Computed values

When PtBi4 in No. 125 is calculated with r2SCAN meta-GGA, the density of states at the Fermi level is 0.431 states/eV per atom. When unstrained WO3 (P21/c) is measured, the density is 7.16 g/cm³. When unstrained WO3 (P6/mmm) is measured, a = 7.298, c = 3.899 Å (diffraction). When h-WO3 in No. 191 (+1% axial strain in the [11-20] direction) is calculated with DFT (PBE), the lattice constant c is 3.833 Å, the density is 6.206 g/cm³, the mean distance to the nearest neighbour is 1.921 Å, the shortest distance from W to its first shell of neighbours is 1.916 Å, the longest distance from W to its first shell of neighbours is 1.935 Å and the mean transverse strain is -0.136 %. When Sn2GeSi in R3m (at 0.5 GPa) is calculated with GFN1-xTB (tight binding) (remark: without LO-TO splitting), the top optical phonon is 393 cm⁻¹. As measured, ZnS (phase not stated) has a formation enthalpy of -206 kJ/mol (298 K). When 15R-ZnS in R3m is calculated with PBE+D3, the energy of formation is -0.88 eV per atom. When Mg3ZnS2Se2 in I4/mmm is calculated with DFT (PBEsol) (remark: doubtful: the gap is so narrow that the bands may be crossed or inverted), the calculated smallest direct gap is 1.145 eV. We ran r2SCAN meta-GGA on Zn2MnSi in No. 225 (pressurized to 12 GPa) and found that its spin polarisation near the Fermi level is -31.36 % and its largest spin moment on one atom is 3.637 μB. When Cd2BeS2Se in No. 44 is calculated with DFT (PBE), the volume is 22.6 Å³ per atom. We ran HSE06 hybrid DFT on ordered In0.5Ga0.5P0.75As0.25 in No. 160 and found that its calculated band gap is 1.03 eV. We ran r2SCAN meta-GGA on ordered In0.2Ga0.2Al0.6As in No. 160 and found that its hole mass (harmonic mean over directions) is 0.213 m_e. When AlBN2 in Pmmn (at 4 GPa) is calculated with rev-vdW-DF2, the lowest optical phonon at the zone centre (negative if imaginary) is -373.5 cm⁻¹. We ran DFT-LDA on beta-H2CdO2 and found that its elastic constant C33 is 77.60 GPa and its elastic constant C44 is 21.51 GPa. We ran DFT (PBE) on a 2D form of WS2 (ε_biax = +0.8% in plane) and found that its electron affinity is 4.05 eV. When Co3NiSi8 in R-3m (-3% uniaxial strain along [1-100]) is calculated with DFT (PBEsol), the density of states within about 0.4 eV of the Fermi level is 0.274 states/eV per atom. We ran MACE-MPA-0 (machine-learned potential) on rhombohedral LaCrO3 (under uniaxial strain of +1.5% in the [0001] direction, other dimensions fixed) and found that its energy relative to the unstrained cell is 2.001 meV/atom and its uniaxial stress, positive in tension is 3.448 GPa. When Sr2RuSnO6 in No. 12 is calculated with SevenNet-l3i5 (machine-learned potential), the volume is 13.3 Å³ per atom. We ran DFT (PBEsol) on Sc6InN7 in No. 166 (+3% equibiaxial strain in (0001)) and found that its mean in-plane stress, positive in tension is 12.87 GPa.